Calculated properties

PtSn2S3Se3 [#8] by r2SCAN+rVV10 -> unit cell dimension a 19.11 Å, unit-cell parameter b 3.703 Å, unit-cell parameter c 5.902 Å, mass density 6.087 g/cm3, average nearest-neighbor distance ⟨dNN⟩ 2.519 Å, interaxial angle β in the conventional cell 90.04 degrees
tetragonal strontium titanium oxide [#140] by HSE06 -> unit cell dimension a 5.504 Å, unit-cell parameter c 7.796 Å, mass density 5.161 g/cm3, average nearest-neighbor distance ⟨dNN⟩ 2.095 Å, average distance from Ti to its 6 nearest neighbors 1.949 Å; vs measured: a = 5.51, c = 7.798 Å (tetragonal, below 105 K); SrTiO3 (Pm-3m): density = 5.13 g/cm³ (synthetic)
Ta2CoAl3 [R-3m], at 2.5 GPa by r2SCAN -> unit cell dimension a 5.038 Å, unit-cell parameter c 11.74 Å, mass density 9.686 g/cm3, average nearest-neighbor distance ⟨dNN⟩ 2.581 Å, d_min(Ta–first shell) 2.868 Å, maximum distance from Ta to its first-shell neighbors 3.086 Å
CN [#58], (010) in-plane biaxial strain of -4.5% by HSE06 -> unit cell dimension a 3.736 Å, unit-cell parameter b 5.410 Å, unit-cell parameter c 2.251 Å, mass density 3.799 g/cm3, average nearest-neighbor distance ⟨dNN⟩ 1.380 Å, d_min(C–first shell) 1.380 Å; vs measured: CN (Pnnm): a = 3.935 Å (single crystal, synchrotron single-crystal XRD, on the paper's own axes)